Calculated properties

| Formula | Space group | Case | lab value | Theory | Mean atomic volume [Å3/atom] |
|---|---|---|---|---|---|
| Ra8HfSn3O16 | I4/mmm | spin polarisation off | - | r2SCAN | 17.5 |
| Ge3Br2Cl4 | P-1 | - | - | r2SCAN+rVV10 | 28.0 |
| LiMg2Sn2 | I4/mmm | - | - | PBE | 23.3 |
| LiLu2Al | P4/mmm | - | - | r2SCAN | 22.4 |
| InSnF3 | C2/m | - | - | r2SCAN | 20.9 |
| CaYHg2 | Fm-3m | - | - | r2SCAN | 25.6 |
| Li4PdHg2Cd | I4/mmm | - | - | r2SCAN | 16.3 |
| Sr4Al6O13 | I-43m | - | - | r2SCAN+rVV10 | 16.1 |
| V6TcSi | Pm-3 | - | - | r2SCAN | 13.2 |
| Na7TaAs4 | P-43m | - | - | r2SCAN+rVV10 | 25.3 |
| Li4Au2InSn | P-4m2 | - | - | r2SCAN | 17.0 |
| NaLi2 | Fd-3m | - | - | PBE | 26.3 |
| Li2NbO3 | C2/m | - | - | r2SCAN | 9.5 |
| TlCaI3 | R-3 | - | - | r2SCAN+rVV10 | 43.6 |
| K2Ta3Br9 | C2/m | - | - | r2SCAN+rVV10 | 28.7 |
| Cs2TeI2Cl4 | I4/mmm | - | - | r2SCAN+rVV10 | 35.8 |
| β-Bi2O3 | - | - | volume 16.91 Å³/atom (diffraction) | r2SCAN | 17.4 |
| TlGeF3 | Cm | - | - | rev-vdW-DF2 | 20.0 |
| Cs2Se3 | Imm2 | - | Cs2Se3 (Cmc21): volume 37.86 Å³/atom (diffraction) | r2SCAN+rVV10 | 36.9 |
| AgNb3S6 | P-62m | - | - | vdW-DF3-opt2 | 20.2 |
| TaNiTe2 | Pmna | - | - | r2SCAN+rVV10 | 22.6 |
| KC2N2I | C2/m | - | - | r2SCAN | 25.2 |
| CuInGeS4 | I-4 | - | - | r2SCAN+rVV10 | 21.2 |
| NH4(Cl2)Cl | P4/nmm | - | - | optB86b-vdW | 16.8 |
| Ca2BeN2 | I4/mmm | - | - | r2SCAN | 14.4 |
| Nb2N | Pnnm | - | - | r2SCAN | 13.5 |
| PbTe | P6_3/mmc | - | PbTe (Fm-3m): volume 33.90 Å³/atom (diffraction) | r2SCAN+rVV10 | 34.9 |
| KZr2Te3 | P-6m2 | - | - | r2SCAN | 29.2 |
| CsCl-type ThTe | - | - | volume 28.02 Å³/atom (diffraction) | PBEsol | 27.4 |
| Sr2Ca2Hg | I4/mmm | - | - | r2SCAN | 40.8 |
| RbK2InP2 | Ibam | - | - | r2SCAN+rVV10 | 32.4 |
| Yb3AlN | Pm-3m | - | - | r2SCAN | 21.5 |